Calculated properties

Sr2ZrNbO6 (strontium zirconium niobium oxide) (space group P4/mmm) was studied in DFT-PBEsol, where its crystal density equals 5.581 g/cc, its average distance from each atom to its closest neighbor equals 2.193 Å, its unit-cell parameter a equals 4.074 Å, its c-axis length equals 8.164 Å and its mean bond length between the Zr site and its 6 nearest neighbours equals 2.053 Å.

Within DFT-PBEsol, CdCs2O6Te2 (space group R-3m) is found to have a calculated E_gap of 3.58 eV.

Within MACE-MPA-0 (machine-learned potential), AsGa4PSb2 (space group Pm) is found to have a GH of 29.63 GPa, a modulus of elasticity (Hill average) of 75.53 GPa, an isotropic Poisson ratio (VRH) of 0.275, a calculated Vickers hardness (empirical relation) of 4.474 GPa, a longitudinal wave velocity of the polycrystalline aggregate of 4.336 km s⁻¹ and an aggregate shear-wave velocity VS of 2.417 km s⁻¹.

Nb3P (niobium phosphide) (space group I-42m) was studied in DFT-PBE (remark: doubtful: it includes the strain energy of another functional's geometry), where its formation energy per atom equals -0.60 eV/atom.

Ge2SiSn (space group R3m) was studied in DFT-PBE, where its formation energy per atom equals 0.10 eV/atom.

TiCu intermetallic (space group P-6m2) (at 3 GPa) was studied in DFT (LDA), where its electronic DOS in a window of about ±0.2 eV centered on the Fermi energy equals 1.119 states/eV per atom and its Fermi velocity averaged over the Fermi surface equals 2.814 10⁵ m/s.

Within DFT-PBE, HfTa2Nb3C6 (space group Cm) is found to have an electronic DOS in a window of about ±0.4 eV centered on the Fermi energy of 0.319 states/eV per atom.

Within DFT-PBEsol, MnTe (space group Cmcm) (-1% uniaxial strain along [010]) (remark: doubtful: the cell may not be fully relaxed) is found to have an electronic DOS in a window of about ±0.4 eV centered on the Fermi energy of 0.713 states/eV per atom, a largest on-site spin moment of 3.412 Bohr magnetons and an axial stress under uniaxial loading (tensile positive) of -0.711 GPa. In experiments on unstrained MnTe (NiAs type, P63/mmc), the ordered moment is 5 μB (for Mn).

TaWS4 (space group P-6m2) was studied in PBE+D3(BJ), where its crystal density equals 7.544 g/cc, its average distance from each atom to its closest neighbor equals 2.436 Å, its unit-cell parameter a equals 3.228 Å, its c-axis length equals 12.03 Å and its mean bond length between the W site and its 6 nearest neighbours equals 2.422 Å.

Within HSE06@PBE, AsGa2P (space group Cm) (-1% [001] uniaxial strain) is found to have a calculated E_gap of 1.66 eV. Experimentally, unstrained GaP0.5As0.5 (alloy, F-43m) has a band gap of 2.05 eV.

C8PbSi7 (space group P3m1) was studied in MACE-MPA-0 (machine-learned potential), where its atomic volume equals 11.5 Å³/atom.

An isolated sheet of GaS (gallium sulfide) was studied in rev-vdW-DF2 (remark: doubtful), where its harmonic average of the effective mass of holes over crystal directions equals 3.827 m₀.

Within revPBE, BiAlO3 (space group R3m) (-2.4% biaxial strain in the (0001) plane) is found to have an E(ε) − E(0) of 14.80 meV atom⁻¹ and an avg. in-plane stress (+ = tension) of -8.644 GPa.

Within DFT-r2SCAN, Ta3NbO10 (space group Pm) (+3.6% biaxial strain in the (001) plane) (remark: doubtful) is found to have a harmonic average of the effective mass of holes over crystal directions of 5.143 m₀.

Within WC, HfTiO4 (hafnium titanium oxide) (space group Pc) (at the lattice parameters of HfZrO4) is found to have a calculated E_gap of 2.76 eV. In the lab, HfTiO4 (orthorhombic, Pbcn) shows an optical gap of 3.42 eV (film, as deposited, indirect allowed transition, XPS Hf:Ti 0.48:0.52, optical absorption).

AsInO4 (space group P3121) was studied in DFT-r2SCAN, where its crystal density equals 4.713 g/cc, its average distance from each atom to its closest neighbor equals 1.756 Å, its unit-cell parameter a equals 5.054 Å, its c-axis length equals 12.12 Å and its mean bond length between the As site and its 4 nearest neighbours equals 1.698 Å.

Within HSE06@PBE, TlCl (space group F-43m) is found to have a calculated E_gap of 4.12 eV. When TlCl (Pm-3m) is measured, the band gap is 3.2 eV (single crystal, luminescence excitation spectra).

Within PBE+D3, Al2PSb (space group P-4m2) is found to have an atomic volume of 24.7 Å³/atom.

Within DFT-PBEsol, hexagonal diamond Si (space group P63/mmc) (remark: without LO-TO splitting) is found to have a highest-frequency Γ mode without LO–TO splitting of 504 cm^-1. When Si (P63/mmc) is measured, the highest zone-centre phonon is 516 cm⁻¹ (4-layer polytype, powder, Raman at room temperature).

NiSi2 (space group Fm-3m) was studied in DFT (LDA), where its atomic volume equals 12.8 Å³/atom. When it is measured, the volume is 13.17 Å³/atom (diffraction).

Within DFT-PBEsol, In2GeHfO7 (space group Cm) is found to have a conduction-band effective mass of 0.36 m₀.

Mo4Se3Te5 (space group Pm) (+3% [010] uniaxial strain) was studied in rVV10, where its unit-cell parameter a equals 6.238 Å, its b-axis length equals 3.568 Å, its c-axis length equals 13.42 Å, its crystal density equals 6.999 g/cc, its average distance from each atom to its closest neighbor equals 2.702 Å and its shortest Te–X distance (X in the first shell) equals 2.737 Å.

An isolated sheet of TiSe2 (titanium selenide) was studied in DFT-PBEsol, where its work function φ equals 5.34 eV.

MgHg7O8 (magnesium mercury oxide) (space group P3m1) was studied in SevenNet-0 (machine-learned potential), where its second-order elastic constant C44 equals 8.88 GPa.